formula  space group  case  functional  remark  result  experimental value
ordered ZrTe0.25S0.75  Pmm2  -  MACE-MPA-0 (machine-learned potential)  -  average volume per atom 19.5 Å³ per atom  -
EuMnSbF  Pmmn  at 4.5 GPa  r2SCAN  doubtful: the gap is so narrow that the bands may be crossed or inverted  calculated energy gap 0.11 eV  -
lanthanum manganese silicide (LaMn2Si2)  I4/mmm  -  WC  -  magnetic moment 0.67 μB/atom  net moment = 0.688 μB/atom (give or take 0.08, the ferromagnetic component of a canted order, at 3 K, by neutron diffraction, on a powder)
lithium oxide (LiO8)  Cm  at 6 GPa  HSE06  -  D(E) averaged from about 0.2 eV below to about 0.2 eV above E_F 0.139 states/eV per atom  -
AlB4N5  Imm2  at 3 GPa  r2SCAN  -  a 2.649 angstrom; unit-cell edge length b 13.36 angstrom; cell length c 3.759 angstrom; volumetric mass density 3.500 g/cc; mean nearest-neighbour (NN) spacing 1.588 angstrom; shortest Al–neighbor distance in the first coordination shell 1.779 angstrom  -
strontium magnesium palladium germanide (SrMgPdGe2)  I-4m2  -  r2SCAN  -  average volume per atom 20.8 Å³ per atom  -
GeAs2S4  R-3m  -  r²SCAN+rVV10  -  calculated energy gap 0.88 eV  -
ordered Ga0.2Al0.8P  R3m  -  GAM  -  harmonic average of the effective mass of holes over crystal directions 0.371 m_e  -
Ba3Ca  Pm-3m  on the lattice of Ba3Sr  PBEsol  -  D(E) averaged from about 0.2 eV below to about 0.2 eV above E_F 1.912 states/eV per atom; avg. Fermi velocity v_F 1.915 10⁵ m/s; Drude plasma energy ħω_p averaged over directions 2.163 eV; ρ × λ (directional average) 20.64 10⁻¹⁶ Ω m²  -
AlYLi2SeS3  Pm  -  r2SCAN  -  average volume per atom 19.0 Å³ per atom  -
Ca2PtSe  P4/mmm  -  PBEsol  doubtful  harmonic average of the effective mass of holes over crystal directions 0.240 m_e  -
NaFeI4  I-4  -  PBEsol  -  average volume per atom 42.7 Å³ per atom  -